First-principles data

PBE+D3(BJ) gives hexagonal TaTiS$_{2}$Se$_{2}$ [P$\bar{6}$m2] an atomic volume of 19.9 Å³ per atom.
SCAN predicts that B2 MgAg has an atomic volume of 17.7 Å³ per atom. When it is measured, the volume is 16.85 Å³/atom (diffraction).
SevenNet-l3i5 (machine-learned potential) predicts that GeSe2O6 [P21/c] has an atomic volume of 14.0 Å³ per atom.
PBE+U predicts that rhombohedral SrV$_{4}$O$_{11}$ [R$\bar{3}$m] has an atomic volume of 14.2 Å³ per atom.
GGA-PBEsol predicts that NaCl-type lanthanum antimonide has an atomic volume of 33.6 Å³ per atom. Experimentally, it has a volume of 34.17 Å³/atom (diffraction).
r2SCAN+D3(BJ) predicts that Zn [R-3m] has an atomic volume of 14.3 Å³ per atom. In the lab, Zn (P63/mmc) shows a volume of 15.21 Å³/atom (diffraction).
GGA-PBE predicts that SrZn2Ge2 [I4/mmm] (at 1 GPa) has an atomic volume of 20.6 Å³ per atom.
GGA-PBEsol predicts that tetragonal HfSnSe$_{4}$ [P$\bar{4}$m2] has an atomic volume of 24.3 Å³ per atom.